formula; space group; case; experimental value; method; result
TaRu3Zn2; P4/mmm; -; -; HSE06; theoretical band gap 0.00 eV
MoN (molybdenum nitride); P63/mmc, no. 194; ε_[0001] = +1.5%, uniaxial; unstrained MoN (P63mc): band gap 0 eV (a metal, no gap); HSE06; theoretical band gap 0.00 eV
IrB (iridium boride); P-6m2, no. 187; -; a = 2.815, c = 2.823 Å (WC type); PBEsol; "density 15.85 g/cm³; mean distance to the nearest neighbour 2.203 Å; lattice constant a 3.018 Å; lattice constant c 2.696 Å; shortest distance from Ir to another atom 2.203 Å"
intermetallic HfZrPdZn; P4mm, no. 99; -; -; PBEsol; theoretical band gap 0.00 eV